Computed values

As1 Ga5 In3 P7 (Pmm2), neutral indium-site vacancy (site 1 of 3), 32-atom cell by HSE (remark: doubtful: the moment doesn't fit the electron count, so bands are partly filled on this k-mesh) -> calculated maximum gap around the Fermi energy 0.946 eV, calculated energy gap between occupied and unoccupied states 0.000 eV, net spin magnetisation per cell 0.750 μB, largest single-site spin moment (m<sub>max</sub>) 0.086 μB
Cd4 O5 Zn1 (R3m), copper on the zinc site, 1 in 4 by HSE -> calculated maximum gap around the Fermi energy 1.114 eV, calculated energy gap between occupied and unoccupied states 1.114 eV, net spin magnetisation per cell 1 μB, largest single-site spin moment (m<sub>max</sub>) 0.748 μB; vs experiment: Cd0.8Zn0.2O (alloy, Fm-3m): optical gap = 2.52 eV (film, Optical gap)
Hf1 K1 O3 (C2/m) by HISS -> calculated maximum gap around the Fermi energy 6.499 eV, calculated energy gap between occupied and unoccupied states 6.499 eV
Ga1 In7 P6 Sb2 (Cm) by DD-r2SCANH -> calculated maximum gap around the Fermi energy 1.024 eV, calculated energy gap between occupied and unoccupied states 1.024 eV